Simulation summary

Ti7HfN8 (P2/m, #10), -1.5% biaxial strain in the (100) plane by PBE -> density of states within about 0.4 eV of the Fermi level 0.384 states/eV per atom
elpasolite Cs2LiYCl6 (Fm-3m), -2.4% uniaxial strain along [001], other dimensions held by PBE -> calculated smallest direct gap 4.915 eV [experiment: unstrained Cs2LiYCl6 (Fm-3m): band gap = 7.5 eV (estimate from optical spectroscopy)]
Cs2OsCl3Br3 (Fmm2) by PBE -> density of states within about 0.2 eV of the Fermi level 0.643 states/eV per atom, spin polarisation near the Fermi level -99.97 %, largest spin moment on one atom 1.465 μB
tetragonal ZrO2 by GW (G0W0 from PBE) -> calculated band gap 5.56 eV [experiment: band gap = 5.8 eV (tetragonal)]
Co3Pt (Pm-3m), at 20 GPa by PBEsol -> volume 10.9 Å³/atom
ScInN2 (P3m1, #156) by PBEsol -> lowest optical phonon at the zone centre (negative if imaginary) 78.47 cm⁻¹
MnPtSi (F-43m, #216) by PBE -> density of states within about 0.2 eV of the Fermi level 0.427 states/eV per atom, mean Fermi velocity 5.040 10⁵ m/s, spin polarisation near the Fermi level 38.92 %, shear modulus (Hill average) 28.80 GPa, Young's modulus (Hill average) 80.84 GPa, elastic constant C11 164.0 GPa
Pd2RuV3As3 (Cm, #8) by PBE -> formation energy -0.29 eV/atom
beta-SiC, +1% biaxial strain in the (111) plane by PET-OMAD-S (machine-learned potential) -> energy relative to the unstrained cell 3.560 meV/atom, mean in-plane stress, positive in tension 5.390 GPa
Ti2SnBa3O9 (Amm2, #38) by rigid-ion Morse (force field) (remark: doubtful) -> bulk modulus 159 GPa
AlRu2W (Fm-3m, #225) by SevenNet-l3i5 (machine-learned potential) -> shear modulus (Hill average) 50.66 GPa, Young's modulus (Hill average) 142.2 GPa, elastic constant C11 273.2 GPa, elastic constant C12 230.8 GPa, elastic constant C44 89.53 GPa, Poisson's ratio (Hill average) 0.403
SnCdSeTe (R3m, #160) by PBE -> density 6.434 g/cm³, mean distance to the nearest neighbour 2.986 Å, lattice constant a 4.328 Å, lattice constant c 20.89 Å, mean distance from the Cd site to its 6 nearest neighbours 2.994 Å
GaAl4InN6 (P3m1, #156), +2% biaxial strain in the (10-10) plane by LDA -> hole mass (harmonic mean over directions) 0.740 m_e, energy relative to the unstrained cell 10.31 meV/atom, mean in-plane stress, positive in tension 7.413 GPa
W3MoS2Se6, 2D slab by HSE06@PBE -> calculated smallest direct gap 2.046 eV
hexagonal GeSb2Te4 (R-3m, #166) by PBE -> density of states within about 0.2 eV of the Fermi level 0.324 states/eV per atom
As2STe2 (R3m) by LDA (remark: doubtful: the gap is so narrow that the bands may be inverted) -> hole mass (harmonic mean over directions) 0.046 m_e
Pb2ZrSnO6 (Pm), on the lattice of Pb2ZrTiO6 by PBE -> hole mass (harmonic mean over directions) 0.607 m_e
InBaP (I41md, #109), at 4.5 GPa by PBEsol -> lattice constant a 4.642 Å, lattice constant c 14.68 Å, density 5.946 g/cm³, mean distance to the nearest neighbour 2.763 Å, shortest distance from Ba to its first shell of neighbours 3.271 Å, longest distance from Ba to its first shell of neighbours 3.555 Å
SnNb3S6Se2 (Pm, #6) by LDA (remark: doubtful: it includes the strain energy of another functional's geometry) -> formation energy -0.86 eV/atom
GeSb2Se4, 2D slab, -0.8% biaxial strain in its plane by HSE06@PBE (remark: doubtful) -> ionization potential 5.03 eV
ZrSi2O6 (C222), on the lattice of GeSi2O6 by LDA -> calculated smallest direct gap 4.434 eV
CoZrGe2Si2 (C2, #5) by PBE (remark: doubtful: it includes the strain energy of another functional's geometry) -> formation energy -0.08 eV/atom
PbGeCSi (P3m1) by r2SCAN -> calculated band gap 0.00 eV
alpha-Si3N4 (P31c) by r2SCAN -> volume 10.4 Å³/atom [experiment: volume = 10.49 Å³/atom (diffraction)]
BiLiCl4, 2D slab, +1.5% biaxial strain in its plane by HSE06@PBE -> ionization potential 8.23 eV
In (Pm-3m, #221) by PBE -> volume 28.9 Å³/atom [experiment: In (I4/mmm): volume = 26.02 Å³/atom (diffraction)]
Ba2PbTiO6 (Pmm2), -3.6% uniaxial strain along [100], other dimensions held by PET-OMAD-S (machine-learned potential) -> energy relative to the unstrained cell 14.43 meV/atom, uniaxial stress, positive in tension -8.763 GPa
SbGaSeTe2 (R3m) by LDA -> volume 26.7 Å³/atom
Mg2ZrTiO6 (Fm-3m) by PBE -> formation energy -2.50 eV/atom
Zr3NbO8 (R-3m, #166), at 7.5 GPa by PBEsol -> lattice constant a 3.533 Å, lattice constant c 34.53 Å, density 6.600 g/cm³, mean distance to the nearest neighbour 2.148 Å, shortest distance from Zr to its first shell of neighbours 2.167 Å, longest distance from Zr to its first shell of neighbours 2.193 Å
SnZnSeTe (P-6m2, #187) by LDA (remark: doubtful: the gap is so narrow that the bands may be crossed or inverted) -> calculated smallest direct gap 0.373 eV
MoAsF (R3m, #160), +2.25% uniaxial strain along [1-100], other dimensions held by HSE06 -> calculated smallest direct gap 2.165 eV